Sc4SbTe3 (space group I4/mmm, no. 139) by r2SCAN → volume per atom 25.5 Å^3/atom
SnV6O12 (space group P-1) by r2SCAN+U → volume per atom 11.7 Å^3/atom
BaGdZn2Ge2 (space group P63/mmc) by r2SCAN → volume per atom 24.0 Å^3/atom
Ba3Ti3O12B2 (space group P-62m, no. 189) by r2SCAN → volume per atom 12.8 Å^3/atom; vs experimental value: volume = 13.03 Å³/atom (diffraction)
V2MnO5 (space group Cmcm, no. 63) by r2SCAN+U → volume per atom 11.4 Å^3/atom
NbNaO2 (space group P63/mmc, no. 194) by r2SCAN → volume per atom 10.9 Å^3/atom; vs experimental value: volume = 11.01 Å³/atom (diffraction)
cubic strontium chloride by r2SCAN → volume per atom 28.5 Å^3/atom; vs experimental value: volume = 28.23 Å³/atom (diffraction)
Ti3GaO (space group Cmcm) by r2SCAN → volume per atom 13.4 Å^3/atom
AlCo6La12 (space group Im-3, no. 204) by r2SCAN → volume per atom 27.6 Å^3/atom
Cs2RuO4 (space group Pnma) by r2SCAN → volume per atom 22.7 Å^3/atom
Zn4CdSe5 (space group I-4m2, no. 119) by HSE06+D3 → volume per atom 23.2 Å^3/atom
AgBr2Cl (space group Cm, no. 8) by r2SCAN → volume per atom 27.8 Å^3/atom
Tb2BC (space group C2/m, no. 12) by r2SCAN → volume per atom 19.3 Å^3/atom
CsCl-type AuMg by r2SCAN → volume per atom 17.5 Å^3/atom; vs experimental value: volume = 17.31 Å³/atom (diffraction)
Na2CrF4 (space group P21/c) by r2SCAN+U → volume per atom 12.6 Å^3/atom; vs experimental value: volume = 12.92 Å³/atom (diffraction)
MnTlF4 (space group C2/c, no. 15) by r2SCAN+U → volume per atom 15.1 Å^3/atom